Simulation summary

1. zirconium triselenide [P2_1/m]: TASK calculated Eg^dir − Eg (TASK) 0.29 eV
2. RbMg4Bi3 [P4/mmm], (001) facet: r²SCAN+rVV10 IP 2.7 eV
3. PdTe5 [P-3m1], (01-13) facet: r2SCAN work function φ 4.8 eV
4. Zr3SiO8 [I-42m], (112) facet: r2SCAN surface energy σ 1.5 J/m^2
5. In3AlO6 [R-3]: HSE06 formation energy per atom -2.0 eV/atom
6. HfPdSi [Pnma]: r2SCAN volumetric mass density 10.83 g/cm³, signed distance to the hull of all other phases (positive above) -84 meV atom⁻¹, cohesive energy (E_coh) 6.05 eV/atom, DOS at the Fermi level 0.06 per eV per atom
7. HgSO4 [Pmn21], (011) surface: r2SCAN surface energy σ 0.3 J/m^2
8. TaNb2Al [Cmmm]: r2SCAN calculated E_gap 0.0 eV
9. SiTeS [P-1], temperature: 300: Boltzmann equation in r²SCAN+rVV10 (remark: relaxed again to a volume 8% smaller than its try's) r2SCAN BTE lattice thermal conductivity at 300 K, averaged over x, y and z 3.36 W/(m·K), lattice thermal conductivity along the least conductive direction at 300 K (BTE, r2SCAN) 0.94 W/(m·K), max-to-min anisotropy ratio of the phonon thermal conductivity at 300 K from r²SCAN BTE calculations 8.31, mean fractional phonon linewidth at T = 300 K from r²SCAN Boltzmann transport calculations 1.72 %, ratio of coherence conductivity κc to total lattice thermal conductivity κL at 300 K (BTE with the r2SCAN functional) 1.30 %
10. K2PdC2 [P-3m1]: HSE06 volume per atom 24 Å³ per atom
11. CdSb4Te7 [P-3m1]: r²SCAN+D4 with independent particles and HSE06's gap, where absorption reaches 1 per μm photon energy at which the absorption coefficient reaches 1 μm⁻¹ 0.73 eV
12. Ba5Sb2O2 [P4/mmm]: HSE06 calculated minimum direct band gap 0.87 eV
13. LiTa2Se4 [P-3m1]: r²SCAN+rVV10 net magnetic moment μ 0.0 μ_B/atom
14. Er2Cu2Pb [P4/mbm]: r2SCAN photon-energy span of the hyperbolic band 0.00 eV, chroma √(a*² + b*²) 6, L* value 78.9, a* (redness/greenness) -3, CIELAB b* 5, lowest plasma energy Ep over electric-field directions 2.91 eV
15. GaAlSb2 [R3m]: Boltzmann equation in the hybrid HSE06 off-diagonal fraction κOD/κL at 300 K from phonon Boltzmann transport at the HSE06 level 0.00 %, max/min LTC anisotropy at 300 K (DFT-HSE06 + BTE) 1.07, LTC in the most thermally resistive direction at 300 K from the phonon Boltzmann equation at the HSE06 level 41.41 W/(m·K), mean ratio of phonon linewidth to phonon frequency at 300 K from the Boltzmann equation with HSE06 force constants 0.40 %, average lattice thermal conductivity at 300 K from the Boltzmann transport equation (HSE06) 43.21 W/(m·K), isotropically averaged κph for 20 nm grains at 300 K at the HSE06 level 4.36 W/(m·K)
16. La3CoZn [C2/m], (010) facet, no spin: r2SCAN surface energy σ 0.8 J/m^2
17. Zr4NbC4 [I4/m]: r2SCAN shear modulus G 129 GPa, Young's modulus E 318 GPa
18. Cs2I3O8(IO3) [P6_3], (11-20) facet: r2SCAN IP 6.8 eV
19. PdAs2 [Pa-3]: linear response in PBEsol electron-phonon coupling constant λ 0.11
20. NaGaS2 [I-42d]: HSE06 net magnetic moment μ 0.0 μ_B/atom
21. Sr2CuTeO6 [I4/m]: Boltzmann equation in r²SCAN+U wave-like tunneling fraction of the lattice thermal conductivity at 300 K from the Boltzmann transport equation with r2SCAN+U 13.00 %, mean phonon Γ/ω at 300 K (r2SCAN+U BTE) 4.00 %
22. defect chalcopyrite cadmium thiogallate [I-4]: HSE06 volume per atom 23 Å³ per atom; vs experiment: volume = 22.37 Å³/atom (diffraction)
23. Ti6ON2 [P-31m]: r2SCAN shear modulus G 103 GPa, Young's modulus E 263 GPa
24. In6MoO12 [R-3]: HSE06 net magnetic moment μ 0.0 μ_B/atom